Simulation summary

We ran PET-OMat-S (machine-learned potential) on In3Al2N3As2 (R3m, no. 160) (at 1.5 gigapascals) and found that its volume is 18.1 Å³ per atom.
We ran r2SCAN+rVV10 on Ru5Ni (P-6m2, no. 187) (+2.4% [1-100] uniaxial strain) and found that its volume is 13.1 Å³ per atom.
We ran GGA-PBEsol on LaTi2Ir2 (Fmmm, no. 69) and found that its volume is 19.5 Å³ per atom.
We ran r2SCAN meta-GGA on Ta2AuMg (P4/mmm) and found that its volume is 18.0 Å³ per atom.
When Fe6ZnSi (P4/mmm, no. 123) is calculated with rMS-RPBEl, the volume is 11.6 Å³ per atom.
We ran r2SCAN meta-GGA on ScS (P6_3/mmc, no. 194) and found that its volume is 18.0 Å³ per atom. As measured, ScS (Fm-3m) has a volume of 17.23 Å³/atom (diffraction).
We ran GGA-PBEsol on Sn4SSeTe2 (R3m, no. 160) (biaxial ε_∥ = +1.2%, (11-20) plane) and found that its volume is 28.3 Å³ per atom.
When VHg2 (I4/mmm, no. 139) is calculated with GGA-PBEsol, the volume is 17.8 Å³ per atom.
We ran r2SCAN meta-GGA on HfTi2C2 (Immm, no. 71) and found that its volume is 13.2 Å³ per atom.
When KSrTi2O6 (P4/mmm, no. 123) is calculated with WC, the volume is 11.9 Å³ per atom.
We ran GGA-PBEsol on Ge2Sn2S3Se (R3m, no. 160) and found that its volume is 22.1 Å³ per atom.
When Rh2In3 (P-3m1, no. 164) (at 8 gigapascals) is calculated with HSE03, the volume is 18.1 Å³ per atom.
We ran GGA-PBEsol on wolframite-type MgMoO4 (P2/c, no. 13) (at 2 gigapascals) and found that its volume is 10.7 Å³ per atom. In the lab, MgMoO4 (C2/m) at ambient pressure shows a volume of 13.23 Å³/atom (293 K, diffraction).
We ran r2SCAN meta-GGA on CsNbCl6 (R-3m, no. 166) and found that its volume is 32.6 Å³ per atom.
When TaNb2Au6Al3 (Cmmm, no. 65) is calculated with HSE06 hybrid DFT, the volume is 16.6 Å³ per atom.
We ran r2SCAN+D3(BJ) on Y2ZrN3 (P-3m1, no. 164) (at 12 gigapascals) and found that its volume is 12.8 Å³ per atom.